| formula | symmetry | case | theory | remark | result | experiment |
|---|---|---|---|---|---|---|
| tetragonal GaAl4N2As3 | I-4m2 | - | SG4 | - | c33 137.8 GPa; c44 53.75 GPa; Voigt-Reuss-Hill Poisson ratio ν_VRH 0.297; empirical Vickers hardness estimate 7.453 GPa; longitudinal sound velocity v_l (polycrystalline) 6.380 km s⁻¹; aggregate shear-wave velocity V_S 3.429 km s⁻¹ | - |
| cubic HfFeRhAl | F-43m | - | DFT (LDA) | - | calculated band-gap energy 0.00 eV | - |
| monoclinic FeTaTe3 | P21/m | ferromagnetic configuration | DFT (LDA) | - | electronic DOS in a window of about ±0.2 eV centered on the Fermi energy 0.549 states/eV per atom; spin polarization around the Fermi energy 11.94 %; maximum local spin moment 1.865 μB | - |
| cubic CeGa | Pm-3m | - | DFT (LDA) | - | electronic DOS in a window of about ±0.2 eV centered on the Fermi energy 3.888 states/eV per atom; mean carrier speed at the Fermi energy 0.977 10⁵ m/s; spin polarization around the Fermi energy 65.66 %; maximum local spin moment 0.515 μB | - |
| triclinic C2Cl16Si6 | P-1 | pressure: 1.5 GPa | PBEsol+D3(BJ) | - | calculated band-gap energy 4.38 eV | - |
| rhombohedral RbPrSe2 | R-3m | biaxial ε_∥ = +1.6%, (10-10) plane | DFT (PBEsol) | - | average volume per atom 32.3 A^3/atom | unstrained RbPrSe2 (R-3m): volume = 32.34 Å³/atom (153 K, diffraction) |
| 36H-silicon carbide | P3m1 | - | PET-MAD-S 1.6+D3(BJ) (machine-learned potential) | - | average volume per atom 10.2 A^3/atom | volume = 10.33 Å³/atom (diffraction) |
| orthorhombic UCo2Si2 | Fmmm | biaxial ε_∥ = +3%, (001) plane | optB86b-vdW+SOC | - | calculated band-gap energy 0.00 eV | - |
| Li2SnF6 | P312 | - | HSE06+BSE | - | binding energy E_b of the lowest-energy direct exciton 2.413 eV; optical gap (lowest bright exciton) 5.301 eV; refractive index n at 589 nm with electron-hole interaction 1.529 | - |
| tetragonal Ca2IrNi3P4 | P-4m2 | pressure: 16 GPa | DFT (PBEsol) | - | average volume per atom 13.2 A^3/atom | - |
| monoclinic CuAu5 | C2/m | - | PET-OMat-S (machine-learned potential) | - | formation energy per atom -0.02 eV/atom | - |
| orthorhombic scandium oxide | Pbca | biaxial ε_∥ = +3.6%, (100) plane | hybrid DFT (HSE06) | - | average volume per atom 11.9 A^3/atom | unstrained Sc2O3 (Ia-3): volume = 11.92 Å³/atom (diffraction) |
| CaCrNiAs2 | I-4m2 | spins 120° spiral | DFT (LDA) | doubtful | average volume per atom 16.3 A^3/atom | - |
| cubic HfMnIrSn | F-43m | - | BLYP | - | formation energy per atom -0.25 eV/atom | - |
| monoclinic In2BP2As | Cm | - | MACE-MPA-0 (machine-learned potential) | - | formation energy per atom 0.00 eV/atom | - |
| monoclinic SnMoSe4 | Cm | - | SCAN+rVV10 | doubtful: it includes the strain energy of another functional's geometry | formation energy per atom -0.23 eV/atom | - |
| cubic Ti3Ru | Fm-3m | pressure: 5 GPa | DFT (PBEsol) | - | electronic DOS in a window of about ±0.2 eV centered on the Fermi energy 1.703 states/eV per atom; mean carrier speed at the Fermi energy 3.227 10⁵ m/s; maximum local spin moment 0.000 μB; spin polarization around the Fermi energy -7.95 % | - |
| cubic Rb2NbCl6 | Fm-3m | - | BEEF-vdW | - | average volume per atom 30.8 A^3/atom | - |
| tetragonal CSi7 | P-4m2 | - | TPSS | - | electronic DOS in a window of about ±0.2 eV centered on the Fermi energy 0.038 states/eV per atom | - |
| FeRu4CoAl6 | Amm2 | - | DFT (PBEsol) | not the ground state | total magnetic moment per atom 0.18 μB per atom | - |
| NbV2Si6 | C222 | - | DFT (r2SCAN) | - | calculated density 5.059 g/cc; avg. NN distance r_NN 2.490 Å; cell parameter a 4.658 Å; lattice constant b 7.992 Å; unit-cell edge length c 6.407 Å; mean distance between the Si site and its first-shell neighbors 2.724 Å | - |
| rhombohedral Ti8SiC3 | R-3m | - | rMS-RPBEl | - | average volume per atom 15.0 A^3/atom | - |
| Ca2InBi5 | I4/mmm | - | PET-OMat-S (machine-learned potential) | - | modulus of rigidity (Hill average) 7.12 GPa; isotropic Young's modulus in the Voigt–Reuss–Hill (VRH) scheme 20.15 GPa; c11 48.29 GPa; c12 37.62 GPa; c13 35.13 GPa; c33 41.32 GPa | - |
| rhombohedral YSc2In2N5 | R3m | under uniaxial strain of +1.5% in the [0001] direction | DFT (r2SCAN) | - | electron effective mass m* 0.57 mₑ | - |
| Ru5Ni3 | Cmmm | on the lattice of Co5Ni3 | DFT (PBEsol) | - | electronic DOS in a window of about ±0.2 eV centered on the Fermi energy 0.990 states/eV per atom | - |
| monoclinic Cu2SiS3 | Cc | pressure: 5 GPa | r2SCAN0 | - | calculated band-gap energy 3.60 eV | Cu2SiS3 (Cc) at ambient pressure: band gap = 2.56 eV (powder) |
| tetragonal CsKCa2P2 | P4mm | - | DFT (PBEsol) | - | average volume per atom 32.2 A^3/atom | - |
| A15 Nb3In | - | under uniaxial strain of +1.5% in the [110] direction | DFT (r2SCAN) | - | average volume per atom 18.7 A^3/atom | unstrained Nb3In (Pm-3n): volume = 18.64 Å³/atom (diffraction) |
| monoclinic CoPd3In2 | Cm | - | DFT (PBEsol) | - | average volume per atom 15.7 A^3/atom | - |
| Sn2SeTe | Pmn21 | +2.4% uniaxial strain along [100], other dimensions held | r2SCAN+rVV10 | - | calculated direct gap E_g,dir 0.943 eV | - |
| orthorhombic Mn5NiCo6 | Cmmm | - | DFT (r2SCAN) | - | calculated band-gap energy 0.00 eV | - |
| monoclinic Ag2MgZrSeS3 | Pm | - | HSEsol | - | calculated direct gap E_g,dir 1.759 eV | - |